DFT results

Compound, Space group, System, measured, Theory, Remark, Ionization energy [eV]
monoclinic ZnCd5O6, "C2/m, #12", "(010) surface plane, 14.7 Å slab", -, HISS, -, 5.51
orthorhombic Ag2K2GeSe4, "Fddd, #70", "(010) surface plane, 10.2 Å slab", -, r2SCAN, -, 5.30
tetragonal SnMgNa2Se4, "I-4, #82", "(100) surface plane, 13.8 Å slab", -, PBEsol, -, 5.77
InYI6, -, "neutral Y antisite on the In site in a sheet, 32-atom supercell", -, mTASK, -, 7.07
MgHgS2, Cm, "(010) surface, 10.3 Å film", -, SCAN+rVV10, -, 6.24
ilmenite TiSnO3, -, "two-dimensional (2D) nanosheet, thickness 1 layer", -, LDA, -, 5.50
AlBN2, Pc, "(010) surface, 11.3 Å film", -, LDA, -, 5.30
monoclinic HfCs2Cl4Br2, "C2/m, #12", "(100) surface plane, 19.1 Å slab", -, HISS+SOC, -, 7.35
monoclinic AuAgK2S2, "C2/m, #12", "(010) surface plane, 12.6 Å slab", -, LDA, -, 4.88
rhombohedral LaRbSe2, "R-3m, #166", "(11-20) surface plane, 8.8 Å slab", -, PBEsol, -, 4.37
trigonal HgSbP, "P3m1, #156", "(11-20) surface plane, 5.8 Å slab", -, HSE06, -, 4.70
hexagonal MoTe2 (molybdenum ditelluride), "P-6m2, #187", "two-dimensional (2D) nanosheet, thickness 1 layer", "MoTe2 (P63/mmc): ionisation energy = 4.9 eV ((0001) face, photoemission)", HSE06, -, 5.17
TaInBaO5, -, "(110) surface slab, thickness ≈ 11 Å, indices referred to the ordered cell, Ra substituted for the outermost Ba", -, PBEsol, -, 5.14
orthorhombic NiSrF4, "Cmc2_1, #36", "(010) surface plane, 7.2 Å slab", -, r2SCAN, not the ground state, 6.36
rutile TiO2, P42/mnm, "(001) surface, 7.4 Å film", "ionisation energy = 7.57 eV (single crystal, (001) face, UPS work function plus XPS valence-band edge)", LDA, -, 5.70
As2O3 (arsenic trioxide), -, two-dimensional (2D) nanosheet, -, HSE06, -, 6.80